Simulation summary

Task: estimate the PET-OMAD-S (machine-learned potential) result for W3VGeSi7 (I4mm) (remark: without LO-TO splitting).
Answer: highest Γ-point phonon frequency 416 1/cm

Q: What does MACE-MPA-0 (machine-learned potential) give for Li2 Nb1 O6 Sb1 (R-3, No. 148) (remark: without LO-TO splitting)?
A: The highest Γ-point phonon frequency is 802 1/cm.

Task: estimate the PBEsol result for zinc-blende SiC (+1% biaxial strain in the (111) plane) (remark: without LO-TO splitting).
Answer: highest Γ-point phonon frequency 783 1/cm
Measurements on unstrained SiC (3C (zinc blende), F-43m) find a highest zone-centre phonon of 797.5 cm⁻¹ (292 K, FTIR reflectance).

Task: estimate the SevenNet-l3i5+D3(BJ) (machine-learned potential) result for B2 Ba2 Hg1 O6 (R-3m, No. 166) (remark: without LO-TO splitting).
Answer: highest Γ-point phonon frequency 1160 1/cm